formula, symmetry, system, lab value, method, result
GdGaO3, Pm-3m, on the lattice of LaGaO3, -, PBEsol, mean distance to the nearest neighbour 2.093 Å; mean distance from the Gd site to its 12 nearest neighbours 2.734 Å
Ta2VCo3, P63/mmc, -, -, MACE-MPA-0 (machine-learned potential), bulk modulus 214 GPa
TaSi3C4, Amm2, 6 GPa, -, LDA, theoretical band gap 0.0 eV
Cs2Hg2Te3, C2/m, applied [100]–[010] shear of +3%, -, HSE03, theoretical band gap 0.7 eV
Ru3Ge, P63/mmc, -, -, HSE06, theoretical band gap 0.0 eV
Tm2O2S (thulium oxysulfide), P-3m1, -, volume 15.90 Å³/atom (diffraction), PBEsol, volume 15 Å³/atom
La2YCu3O6, C2/m, -, -, SevenNet-l3i5 (machine-learned potential), energy of formation -2.3 eV/atom
C32H34N2O2S2, P-1, -, -, HSE06+D3(BJ), theoretical band gap 1.2 eV